TiMoAl6 (Cmmm, No. 65) by PET-MAD-S 1.6 (machine-learned potential) → volume 15.2 Å³/atom
Ti4C3N (Pm-3m, No. 221), uniaxial strain ∥ [001]: +3% by PBE+D2 → volume 10.1 Å³/atom
CSi7 (P-4m2, No. 115) by SevenNet-0 (machine-learned potential) → volume 17.2 Å³/atom
Mn2ZrO4 (P4322, No. 95) by PBE+U → volume 13.2 Å³/atom
Tl2PbSnF6 (P4/mmm) by r²SCAN → volume 21.0 Å³/atom
WVO4 (Cmmm), +1% biaxial strain in the (001) plane by GGA-PBE → volume 10.7 Å³/atom
NaLiH2 (P4/mmm, No. 123), ε_biax = +2% in the (001) plane by PBE+D3(BJ) → volume 10.9 Å³/atom
NaLaTi2O6 (P4/mmm), -1% biaxial strain in the (110) plane by r²SCAN → volume 11.6 Å³/atom
Ge3SnS2Te2 (P4/mmm, No. 123), P = 2 GPa by PET-OMAD-S (machine-learned potential) → volume 23.4 Å³/atom
EuCd (R-3m, No. 166) by MACE-MPA-0 (machine-learned potential) (remark: doubtful: it relaxed to a cell whose proportions differ from the given one's by over 8%) → volume 34.1 Å³/atom
CuO (P42/mmc) by CHGNet 0.3.0 (machine-learned potential) → volume 11.1 Å³/atom; vs measured: CuO (C2/c): volume 10.11 Å³/atom (diffraction)
Cu7Al2Ga2 (P-6m2, No. 187), uniaxial strain ∥ [1-100]: +1% by GGA-PBE → volume 13.8 Å³/atom
barium iron niobate (P4/mmm, No. 123), ε_biax = -3% in the (110) plane by PET-OMat-S (machine-learned potential) (remark: not the ground state) → volume 13.4 Å³/atom
tantalum (Im-3m, No. 229), P = 1.5 GPa by SCAN → volume 17.5 Å³/atom; vs measured: Ta (Im-3m) at ambient pressure: volume 18.01 Å³/atom (diffraction)
B2 CoGa (Pm-3m, No. 221) by LDA → volume 11.2 Å³/atom; vs measured: volume 11.92 Å³/atom (diffraction)
Ag3Cu2NiSn2 (Amm2, No. 38) by GGA-PBE → volume 17.3 Å³/atom